HoRu2SiC (Cmcm, No. 63) was studied in r2SCAN, where its energy of formation equals -0.71 eV/atom.
Within r2SCAN, Lu2CoGa8 (P4/mmm, No. 123) is found to have a volume of 16.9 Å³/atom.
Mn3WO6 (R-3, No. 148) was studied in r2SCAN+U+rVV10, where its volume equals 11.9 Å³/atom. In experiments on it, the volume is 11.96 Å³/atom (diffraction).
Within r2SCAN, Pr2Cu7Al3 (P2/m, No. 10) is found to have a phonon-limited resistivity at 300 K along the best direction in r2SCAN of 16.95 μΩ cm.
Fe3AlC (R-3m, No. 166) was studied in Meep, on r2SCAN, where its wire-grid extinction ratio at 248 nm equals 32.3 dB and its wire-grid transmittance at 248 nm equals 45 %.
Within Boltzmann equation in r2SCAN+rVV10, Rb2Sn2O3 (R-3m, No. 166) is found to have a mean width of the phonons, as a share of their frequency, at 300 K by the Boltzmann equation in r2SCAN of 9.30 %.
Within r2SCAN+rVV10, Ga2SbS4 (P4/nnc, No. 126) is found to have a bulk modulus of 30 GPa.
Within HSE06, orthorhombic zinc silicon nitride (temperature: 300) is found to have a lattice thermal conductivity in its best direction at 300 K by the Boltzmann equation in HSE06 of 61.07 W/(m K), a mean lattice thermal conductivity with one isotope of each element at 300 K by the Boltzmann equation in HSE06 of 56.67 W/(m K), a share of the heat-carrying phonons' scattering that is by four-phonon collisions at 300 K by the Boltzmann equation in HSE06 of 3.4 %, a free path beyond which half of the heat is carried at 300 K by the Boltzmann equation in HSE06 of 693.7 nm, a lattice thermal conductivity along a at 300 K by the Boltzmann equation in HSE06 of 51.24 W/(m K) and a lattice thermal conductivity along b at 300 K by the Boltzmann equation in HSE06 of 52.09 W/(m K).